Calculated properties

Zn₂NiFe₃O₈ in C2/m
functional: r²SCANh
largest atom-resolved magnetic moment: 3.99 Bohr magnetons
μ_0M_s: 0.00 T
energy of the lowest non-ferromagnetic order relative to the ferromagnetic state: -8 meV per magnetic atom

Ba3IrO6 in P21/c
functional: r²SCAN+rVV10
largest atom-resolved magnetic moment: 1.20 Bohr magnetons
μ_0M_s: 0.00 T
energy of the lowest non-ferromagnetic order relative to the ferromagnetic state: -18 meV per magnetic atom

MoGa₆Al₇Sb₆As₇O in P1
functional: r²SCANh
largest atom-resolved magnetic moment: 2.53 Bohr magnetons
μ_0M_s: 0.07 T

GdMg11AlSi11O36 in Pm
functional: r²SCAN
remark: the magnetic order is undecided
largest atom-resolved magnetic moment: 6.82 Bohr magnetons
μ_0M_s: 0.16 T
energy of the lowest non-ferromagnetic order relative to the ferromagnetic state: 0.0 meV per magnetic atom

tetragonal cupric chromite in I4₁/amd
functional: r²SCAN+U
largest atom-resolved magnetic moment: 2.42 Bohr magnetons
μ_0M_s: 0.82 T
energy of the lowest non-ferromagnetic order relative to the ferromagnetic state: -90 meV per magnetic atom
experiment: ordered moment 2.61 μB (for Cr, the total of its ferrimagnetic and antiferromagnetic components, at 2 K, by neutron diffraction, on a powder), net moment 0.104 μB/atom (at 2 K, by SQUID magnetometry, on a powder)

Ge₁₅OsO₃₂ in C2
functional: r²SCANh
remark: the magnetic order is undecided
largest atom-resolved magnetic moment: 0.98 Bohr magnetons
μ_0M_s: 0.05 T

mercury ferrite in Fd3̄m
functional: r²SCAN+rVV10
largest atom-resolved magnetic moment: 3.88 Bohr magnetons
μ_0M_s: 0.00 T
energy of the lowest non-ferromagnetic order relative to the ferromagnetic state: -75 meV per magnetic atom

β-cobalt monoaluminide
functional: r²SCAN
largest atom-resolved magnetic moment: 0.59 Bohr magnetons
μ_0M_s: 0.00 T
spin polarization ratio at the Fermi energy (absolute value): 0.00 %
energy of the lowest non-ferromagnetic order relative to the ferromagnetic state: -21.2 meV per magnetic atom

strontium copper titanate in Im3̄
functional: HSE
largest atom-resolved magnetic moment: 0.74 Bohr magnetons
μ_0M_s: 0.00 T
energy of the lowest non-ferromagnetic order relative to the ferromagnetic state: -2 meV per magnetic atom

K₃Co₂TaN₄ in P1̄
functional: GGA-PBEsol
largest atom-resolved magnetic moment: 1.23 Bohr magnetons
μ_0M_s: 0.00 T
energy of the lowest non-ferromagnetic order relative to the ferromagnetic state: -130 meV per magnetic atom

Mn₂Fe₂BSb₂ in I4/m
functional: r²SCAN
largest atom-resolved magnetic moment: 3.05 Bohr magnetons
μ_0M_s: 1.21 T
spin polarization ratio at the Fermi energy (absolute value): 22 %
energy of the lowest non-ferromagnetic order relative to the ferromagnetic state: 27.6 meV per magnetic atom

Ge₂NbN₄ in P6₃/mmc
functional: r²SCAN
remark: the magnetic order is undecided
largest atom-resolved magnetic moment: 0.38 Bohr magnetons
μ_0M_s: 0.13 T
spin polarization ratio at the Fermi energy (absolute value): 68 %
energy of the lowest non-ferromagnetic order relative to the ferromagnetic state: 0.6 meV per magnetic atom

half-Heusler TiRuSb in F-43m
functional: r²SCAN
largest atom-resolved magnetic moment: 0.55 Bohr magnetons
μ_0M_s: 0.18 T
spin polarization ratio at the Fermi energy (absolute value): 48 %
energy of the lowest non-ferromagnetic order relative to the ferromagnetic state: 15 meV per magnetic atom

Nb₃Mn₂Si₃ in Cmcm
functional: r²SCAN
largest atom-resolved magnetic moment: 2.48 Bohr magnetons
μ_0M_s: 0.00 T
spin polarization ratio at the Fermi energy (absolute value): 0.00 %
energy of the lowest non-ferromagnetic order relative to the ferromagnetic state: -14 meV per magnetic atom

Pr₇O₈Te₂ in I4mm
functional: r²SCAN+D4
remark: 4f moments left out; the magnetic order is undecided
largest atom-resolved magnetic moment: 0.05 Bohr magnetons
μ_0M_s: 0.02 T
spin polarization ratio at the Fermi energy (absolute value): 26 %

Ni₃In₂Ge in P6/mmm
functional: r²SCAN
remark: the magnetic order is undecided
largest atom-resolved magnetic moment: 0.18 Bohr magnetons
μ_0M_s: 0.06 T
spin polarization ratio at the Fermi energy (absolute value): 15 %
energy of the lowest non-ferromagnetic order relative to the ferromagnetic state: 0.0 meV per magnetic atom

Y3TiO6 in Ia-3
functional: r²SCAN+U
remark: the magnetic order is undecided
largest atom-resolved magnetic moment: 0.73 Bohr magnetons
μ_0M_s: 0.08 T
energy of the lowest non-ferromagnetic order relative to the ferromagnetic state: 0.0 meV per magnetic atom

GaVSiO₅ in Pnma
functional: HSE
largest atom-resolved magnetic moment: 1.52 Bohr magnetons
μ_0M_s: 0.00 T
energy of the lowest non-ferromagnetic order relative to the ferromagnetic state: -27 meV per magnetic atom

Co47BeSi23B in Pm
functional: r²SCAN
remark: the magnetic order is undecided
largest atom-resolved magnetic moment: 1.18 Bohr magnetons
μ_0M_s: 0.55 T
spin polarization ratio at the Fermi energy (absolute value): 27 %
energy of the lowest non-ferromagnetic order relative to the ferromagnetic state: 3 meV per magnetic atom

Ti2VO6 in P42/mnm
functional: r²SCAN+U+rVV10
largest atom-resolved magnetic moment: 0.80 Bohr magnetons
μ_0M_s: 0.00 T
energy of the lowest non-ferromagnetic order relative to the ferromagnetic state: -2 meV per magnetic atom

Mg₁₂Zn₃TcTe₁₆ in I4̄3m
functional: r²SCAN
remark: the magnetic order is undecided
largest atom-resolved magnetic moment: 3.57 Bohr magnetons
μ_0M_s: 0.06 T
energy of the lowest non-ferromagnetic order relative to the ferromagnetic state: -1 meV per magnetic atom

Sr₂CoRuO₆ in C2/m
functional: r²SCAN
largest atom-resolved magnetic moment: 2.83 Bohr magnetons
μ_0M_s: 0.00 T
energy of the lowest non-ferromagnetic order relative to the ferromagnetic state: -62 meV per magnetic atom

Ca₂La₃Si₃ in P6₃/mcm
functional: r²SCAN+rVV10
largest atom-resolved magnetic moment: 0.06 Bohr magnetons
μ_0M_s: 0.00 T
spin polarization ratio at the Fermi energy (absolute value): 0.00 %

Ti₁₉S₂₀ in Cm
functional: r²SCAN
remark: the magnetic order is undecided
largest atom-resolved magnetic moment: 0.23 Bohr magnetons
μ_0M_s: 0.00 T
spin polarization ratio at the Fermi energy (absolute value): 0.00 %
energy of the lowest non-ferromagnetic order relative to the ferromagnetic state: -3 meV per magnetic atom